compound, symmetry, system, theory, remark, result, measured
Ni3PtCo2Fe6, Pm, -, DFT-PBE, -, net magnetic moment μ 1.77 Bohr magnetons per atom, -
Ta2NbSi6, C222, -, PET-OMat-S (machine-learned potential), -, cell volume per atom 14.7 Å³ per atom, -
MoSeTe, Pm, -, PBE+D2, doubtful, electron effective mass m* 0.60 m_e, -
ZrSn2S6, -, "sheet, +1% biaxial strain in its plane", DFT-PBE, -, calculated E_g^dir 1.237 eV, -
AlGaO3, R3c, "(0001) in-plane biaxial strain of +1%, no out-of-plane cell relaxation", DFT-PBE, -, electron effective mass m* 0.33 m_e, -
ZnNi2Re, Pmmm, -, DFT-PBE, -, cell volume per atom 12.6 Å³ per atom, -
TiW2CN2, P3m1, at 2 GPa, DFT-r2SCAN, -, cell length a 3.090 angstrom; lattice constant c 17.54 angstrom; density ρ 10.43 g/cc; nearest-neighbor distance averaged over all atoms 1.950 angstrom; Ti-site bond length averaged over the 4 nearest neighbours 1.946 angstrom, -
Hf3Si3N8, P-6, on the lattice of Ge3Si3N8, HSEsol, -, calculated E_g^dir 2.164 eV, -
Mg2TlCd, F-43m, -, DFT-PBE, doubtful, Fermi-surface average of v_F 11.59 10⁵ m/s, -
NiCo2Cu, Pmm2, -, DFT-PBE, -, cell volume per atom 11.2 Å³ per atom, -
BaSnS3, P63/mmc, -, PET-OMat-S (machine-learned potential), without LO-TO splitting, highest Γ-point phonon frequency 324 cm^-1, -
cubic perovskite NbSrO3, Pm-3m, P = 5 GPa, RPBE, -, cell volume per atom 13.3 Å³ per atom, NbSrO3 (Pnma) at ambient pressure: volume = 13.07 Å³/atom (diffraction)
Cd2SeS, P-4m2, under biaxial strain of -0.75% in the (001) plane, DFT-PBE, -, calculated band gap 0.70 eV, -
cubic Laves phase Pd2Ca, -, P = 3 GPa, DFT-PBE, -, cell volume per atom 18.8 Å³ per atom, -
Ni3PtSi4, Pm, under biaxial strain of -1% in the (100) plane, DFT-PBE, -, electronic density of states near the Fermi level (within about 0.2 eV) 0.294 states/eV per atom; E_strain 2.416 meV per atom; mean in-plane stress σ_∥ (positive = tensile) -2.955 GPa, -
Mo3WS8, P-6m2, -, r2SCAN+rVV10, -, cell volume per atom 18.1 Å³ per atom, -
RuCa2O4, Cmce, -, DFT-PBE, "doubtful: the run may have ended in a false, metastable or unconverged electronic or spin state", net magnetic moment μ 0.00 Bohr magnetons per atom, -
Al4Te2SeS, P3m1, "ε_[1-100] = +2%, uniaxial", PET-MAD-S 1.6+D3(BJ) (machine-learned potential), -, E_strain 2.391 meV per atom; uniaxial stress σ (positive in tension) 1.457 GPa, -
Fe3Mn, P4/mmm, -, DFT-PBEsol, -, cell length a 2.767 angstrom; lattice constant c 5.613 angstrom; density ρ 8.597 g/cc; nearest-neighbor distance averaged over all atoms 2.405 angstrom, -
SnAgAu4La2, R-3m, -, optB86b-vdW, -, electronic density of states near the Fermi level (within about 0.2 eV) 0.398 states/eV per atom, -
open-framework Si (Si24), Cmcm, -, SCC-DFTB (tight binding), -, electron effective mass m* 0.40 m_e, Si (phase not stated): electron mass = 0.19 m_e (lowest value of the anisotropic mass)
MoLiSe2, R-3m, -, PET-OMAD-S (machine-learned potential), without LO-TO splitting, highest Γ-point phonon frequency 319 cm^-1, -
Si3C2Ge, P3m1, P = 4 GPa, DFT (LDA), "doubtful: the average over energy may be far from the value at the Fermi level itself, and can even change the other way", electronic density of states near the Fermi level (within about 0.4 eV) 0.216 states/eV per atom, -
WSSe, -, "sheet, biaxial strain ε_∥ = -1%", GFN1-xTB (tight binding), without LO-TO splitting, highest Γ-point phonon frequency 427 cm^-1, -